Calculated properties

Within DFT (LDA), cubic CsO4Cl (+1% [110] uniaxial strain, lateral dimensions fixed) is found to have a conduction-band effective mass of 0.57 m0.

Within DFT (LDA), CuAu-ordered Ga2PAs (space group P-4m2, no. 115) is found to have a polycrystalline shear modulus in the Voigt-Reuss-Hill approximation of 49.60 GPa, an E_Hill of 123.1 GPa, an elastic stiffness coefficient c11 of 154.2 GPa, an elastic stiffness coefficient c12 of 28.01 GPa and an elastic stiffness coefficient c13 of 55.97 GPa.

Within MACE-MPA-0 (machine-learned potential), PtNi3GeSi3 (space group Pm) is found to have a volume per atom of 13 Å3/atom.

Within DFT-PBEsol, In3AlGa2P6 (space group P31m, no. 157) is found to have a volume per atom of 23 Å3/atom.

Within DFT-PBEsol, LaMnZn2 (space group P4/mmm, no. 123) (-2.25% biaxial strain parallel to (001)) is found to have a volume per atom of 18 Å3/atom.

Within HSE06@PBE, SnWO5 (space group Pmn2_1, no. 31) is found to have a theoretical VBM–CBM gap of 2.4 eV.

Ca6Bi3Br2Cl (space group P31m, no. 157) was studied in DFT-r2SCAN, where its crystallographic density D_x equals 4.003 g/cm3, its avg. NN distance r_NN equals 2.976 Å, its a-axis length equals 8.187 Å, its cell parameter along the c axis equals 7.595 Å and its mean distance between the bismuth site and the 6 closest atoms equals 3.146 Å.

Within DFT-HSE06, WMoSe4 (space group P-6m2, no. 187) is found to have a theoretical direct band gap of 1.878 eV. In the lab, WMoSe4 (alloy, P63/mmc) shows a smallest direct gap of 1.6 eV (80 K, reflectance).

ZrNbN2 (space group Imma, no. 74) (uniaxially strained by +1% along [100]) was studied in DFT-PBE, where its density of states N(E) averaged over approximately E_F ± 0.4 eV equals 0.393 states/eV per atom.

Within r2SCAN+rVV10, CoFeSe2 (space group P-4m2, no. 115) is found to have a Fermi-surface average of v_F of 3.833 10⁵ m/s.

ZrCoBi (space group F-43m) (+1.5% uniaxial strain along [110]) was studied in DFT (LDA) (remark: without LO-TO splitting), where its highest optical phonon frequency at Γ equals 230 1/cm.

Ru2Co3Si10 (space group I4/mmm, no. 139) was studied in DFT (LDA), where its density of states N(E) averaged over approximately E_F ± 0.4 eV equals 0.402 states/eV per atom.